Calculated properties

DFT-PBE run on In7Ga (Cmmm), +1.5% uniaxial strain along [100], other dimensions held (remark: doubtful) finished: energy relative to the unstrained cell = 1.202 meV/atom
PET-OMat-S (machine-learned potential) run on MgScAgTl (F-43m) finished: bulk modulus = 61 GPa
DFT (LDA) run on fcc Fe (remark: not the ground state; doubtful) finished: volume = 10 Å³/atom; vs measured: volume 11.58 Å³/atom (diffraction)
DFT-PBEsol run on SnSi2O6 (C2), uniaxial strain ε = -1.5% along [100] (remark: without LO-TO splitting) finished: highest zone-center phonon frequency = 1054 cm-1
GW (G₀W₀@LDA) run on Al3As2Sb (P3m1) finished: computed band gap = 1.2 eV
AM05 run on monoclinic ZrO2, +0.75% (001) biaxial strain finished: computed smallest direct gap = 3.627 eV; vs measured: unstrained ZrO2 (monoclinic, P21/c): smallest direct gap 5.3 eV (electron energy loss spectroscopy)
DFT-PBEsol run on scandium indium nitride Sc5InN6 (C2/m) (remark: doubtful: it includes the strain energy of another functional's geometry) finished: formation energy = -1.7 eV/atom
DFT-r2SCAN run on ordered W0.5Mo0.5Se3 (P4mm) (remark: doubtful: it includes the strain energy of another functional's geometry) finished: formation energy = 0.1 eV/atom
DFT-r2SCAN run on tantalum germanide TaGe2 (I4/mmm) (remark: without LO-TO splitting) finished: highest zone-center phonon frequency = 226 cm-1
rev-vdW-DF2 run on Ge2SbAlSe5 (P3m1), at 1 GPa finished: volume = 23 Å³/atom
DFT-PBE run on Ti2CdPb (Imma) finished: density of states within about 0.4 eV of the Fermi level = 0.931 states/eV per atom, energy relative to the Pmmm order = -6.060 meV/atom
DFT-PBEsol run on Sn3Si2C3 (Pm) finished: density of states within about 0.2 eV of the Fermi level = 0.066 states/eV per atom
HSE06@PBE run on ε-InSe finished: computed band gap = 0.9 eV; vs measured: band gap 1.31 eV (4 K, near-band-edge photoluminescence peak)
DFT-PBEsol run on TiRu2Al (P4/mmm), +2% uniaxial strain along [001] finished: density of states within about 0.2 eV of the Fermi level = 0.618 states/eV per atom, mean Fermi velocity = 3.903 10⁵ m/s, energy relative to the unstrained cell = 5.117 meV/atom, uniaxial stress, positive in tension = 5.953 GPa
PBE+D3(BJ) run on scandium iodide ScI3 (P-31m) finished: computed smallest direct gap = 2.058 eV
PBEsol+D3(BJ) run on lutetium gold germanide LuAuGe (P6_3mc), uniaxial strain ε = +1.5% along [11-20] finished: volume = 19 Å³/atom; vs measured: unstrained LuAuGe (P63mc): volume 19.68 Å³/atom (diffraction)
DFT-PBE run on Ta2NbCo3Ge3 (Ima2) finished: lattice constant a = 7.520 Å, lattice constant b = 10.89 Å, lattice constant c = 6.277 Å
vdW-DF2 run on Pb2ZrHfO6 (Cm) finished: hole mass (harmonic mean over directions) = 1.918 m_e
DFT-PBEsol run on intermetallic PtNi3 (P2/m) finished: net magnetic moment = 0.5 μB/atom; vs measured: Ni0.75Pt0.25 (alloy): saturation moment per atom 0.44 μB
DFT-PBE run on A15 Mo3Ga, at 4.5 GPa finished: volume = 15 Å³/atom; vs measured: Mo3Ga (Pm-3n) at ambient pressure: volume 15.06 Å³/atom (40 K, diffraction)
DFT-PBE run on Y6ScInN8 (P2/m), -0.5% biaxial strain in the (001) plane finished: lattice constant a = 5.917 Å, lattice constant b = 3.407 Å, lattice constant c = 11.29 Å, density = 5.962 g/cm³, mean distance to the nearest neighbour = 2.390 Å, shortest distance from N to its first shell of neighbours = 2.333 Å
DFT (LDA) run on B1 CaSe finished: computed smallest direct gap = 2.708 eV; vs measured: smallest direct gap 4.9 eV (NaCl structure, 2 K, at X)
HSE06@PBE run on WSeTe (P-6m2) finished: computed smallest direct gap = 1.223 eV
HSE06@PBE run on BaSnGe3O9 (P-6c2) finished: computed band gap = 4.8 eV
rev-vdW-DF2 run on Co2PCl (R3m) finished: net magnetic moment = 0.4 μB/atom
rev-vdW-DF2 run on Ge2Si3C3Sn2 (P3m1), +0.5% (0001) biaxial strain finished: strain normal to the (0001) plane = -0.132 %
DFT-PBE run on SiC (P3m1) finished: density of states within about 0.2 eV of the Fermi level = 0.206 states/eV per atom
HSE03 run on TiCl4 (P2/c), on the lattice of HfCl4 finished: computed smallest direct gap = 3.483 eV
PET-OMAD-S (machine-learned potential) run on AuSbTeSe (R3m) finished: bulk modulus = 77 GPa
DFT-PBE run on Nb2CN (R-3m) finished: volume = 11 Å³/atom
EAM (force field) run on intermetallic AgCo2Ni (I4/mmm) finished: elastic constant C44 = 65.13 GPa, Poisson's ratio (Hill average) = 0.371, longitudinal speed of sound in a polycrystal = 4.697 km/s, transverse speed of sound in a polycrystal = 2.129 km/s, elastic Debye temperature = 305.0 K
DFT-PBEsol run on ordered Sc0.125Al0.875N (Cm) (remark: doubtful) finished: mean electron effective mass = 0.32 m_e